Computed values

Compound, Space group, System, Theory, Remark, Calculated band gap [eV], experimental value
CuSnU, #194, +2% (0001) biaxial strain, PBEsol+SOC, -, 0.00, "unstrained CuSnU (CaIn2 type, P63/mmc): band gap 0 eV (a metal, no gap)"
Ca6STeSe4, C2/m, -, DFT-HSE06, -, 2.84, -
Ag3AuHg2O8, #2, [100] axis strained uniaxially by -2%, DFT-r2SCAN, -, 0.83, -
CoMnRu2, #139, using the MnFe2Co cell parameters, PBEsol+DMFT, -, 0.00, -
SiH4, I-43m, -0.8% biaxial strain in the (111) plane, HSE06+D3, -, 8.22, -
CoIrMnV, #47, -, PBEsol+DMFT, -, 0.00, -
Ba2CoO6U, #225, -, DFT-r2SCAN, doubtful, 0.00, -
Al12IrRh3, #44, -, DFT-PBEsol, -, 0.00, -
Sn2GeSeTe2, P3m1, -2% biaxial strain in the (0001) plane, DFT-HSE06, -, 0.27, -
ZnAg3, Pm-3m, -, DFT-HSE06, -, 0.00, -
Ir4W, #87, using the WAu4 cell parameters, r2SCAN-L, -, 0.00, -
As3Lu2Y, #139, -, DFT-HSE06, -, 0.00, -
Mn2Fe2Pt3, Imm2, -, DFT-PBEsol, doubtful, 0.00, -
AgC2N3, Pnma, at 2 GPa, DFT-r2SCAN, -, 3.66, -
Ba2OTe, P4/nmm, -, DFT-HSE06, -, 2.66, "band gap 2.93 eV (single crystal, optical absorption edge)"
AlGaK4Li2P4, #23, "ε_biax = +1.5% in the (001) plane, all other strains zero", mBEEF, -, 2.06, -
AgH6IrLi2, #164, -1% (0001) biaxial strain, HSEsol, -, 2.84, -
Al4BaPbSe4Te4, #21, using the BaCaAl4Se4Te4 cell parameters, DFT-HSE06, -, 2.57, -
Rb4KNaLi2Te4, I-42m, on the lattice of Rb4NaAgLi2Te4, DFT-HSE06, -, 3.13, -
CaMg, #221, -, HSE12+SOC, -, 0.00, -
thortveitite-type magnesium pyroarsenate, #12, [010] axis strained uniaxially by +2%, mTASK, -, 5.53, -
AgInPb5, P4/mmm, -, r2SCAN+SOC, -, 0.00, -
AlMnPb, #129, using the MnAlGe cell parameters, TASK, -, 0.00, -
C7H5Br2NO2, #2, -, r2SCAN+rVV10, -, 2.99, -